First-principles data

We ran r2SCAN+D3(BJ) on ramsdellite titania (+1.2% uniaxial strain along [001]) and found that its calculated energy gap is 3.00 eV. Experimentally, unstrained TiO2 (anatase, I41/amd) has a band gap of 3.2 eV.
When Mg2Pb3Se3S2 (Imm2) (+1.5% uniaxial strain along [100]) is calculated with GGA-PBEsol, the calculated energy gap is 0.79 eV.